First-principles data

Experimentally, IrAl (Pm-3m) at ambient pressure has a melting point of 2393 K (phase-diagram study by thermal analysis).
Task: estimate the r2SCAN meta-GGA result for B2 IrAl (pressurized to 6 GPa).
Answer: D(E) averaged from about 0.2 eV below to about 0.2 eV above EF 0.217 states/eV per atom, average electron speed at the Fermi level 5.242 10⁵ m/s and melting point 2956 K

Q: What does DFT (PBE) give for SnSi₅ in P3m1 (remark: doubtful: the gap is so narrow that the bands may be inverted)?
A: The effective mass of electrons is 0.29 mₑ.

Task: estimate the DFT (PBE) result for InAlSe₃ in R3̄c (pressurized to 4 GPa).
Answer: computed band gap 0.00 eV

Experimentally, WSi2 (I4/mmm) has a Poisson's ratio of 0.15 (single crystal, ultrasonic pulse echo at room temperature) and a Debye temperature of 715 K.
Q: What does DFT (PBE) give for hexagonal WSi₂?
A: The C44 is 137.1 GPa, the polycrystalline Poisson's ratio ν (Hill average) is 0.227, the polycrystalline P-wave velocity is 6.541 km s⁻¹, the transverse sound velocity vt of the polycrystalline aggregate is 3.889 km s⁻¹ and the elastic-constant Debye temperature TD is 536.8 K.

Task: estimate the r2SCAN meta-GGA result for Na₂ZnVO₄ in P6̄m2.
Answer: volume per atom 12.6 Å^3/atom

Q: What does MACE-MPA-0 (machine-learned potential) give for BaSrIrO₄ in I4mm (-2.4% (001) biaxial strain)?
A: The volume per atom is 14.7 Å^3/atom.

Task: estimate the PET-OMat-S (machine-learned potential) result for Pd₄GeSi₃ in P2₁ (remark: without LO-TO splitting).
Answer: highest phonon wavenumber at q = 0 (without LO–TO splitting) 351 cm-1

Q: What does WC give for SnSi3O8 in C2/m (+1% biaxial strain in the (100) plane)?
A: The effective mass of electrons is 0.36 mₑ.

Experiment gives unstrained Te (crystalline tellurium, P3121) a highest zone-centre phonon of 142 cm⁻¹ (Raman scattering).
Q: What does CHGNet 0.3.0 (machine-learned potential) give for trigonal Te in P3121 (-1% biaxial strain in the (0001) plane) (remark: doubtful: it relaxed to a cell whose proportions differ from the given one's by over 8%; without LO-TO splitting)?
A: The highest phonon wavenumber at q = 0 (without LO–TO splitting) is 147 cm-1.

Task: estimate the DFT-LDA result for NbMo3S3Se2Te3 in Pm (+0.75% uniaxial strain along [100]) (remark: doubtful).
Answer: D(E) averaged from about 0.4 eV below to about 0.4 eV above EF 0.290 states/eV per atom

Task: estimate the r2SCAN meta-GGA result for HgBe3S2Se2 in Pmm2 (+1% biaxial strain in the (010) plane).
Answer: energy relative to the unstrained structure 1.810 meV per atom and ⟨σ∥⟩ (tension positive) 1.630 GPa

Q: What does PBE+D3(BJ) give for Sb₂Te₃ in R3̄m (-1.5% (0001) biaxial strain, out-of-plane dimension fixed)?
A: The energy relative to the unstrained structure is 4.788 meV per atom and the ⟨σ∥⟩ (tension positive) is -1.642 GPa.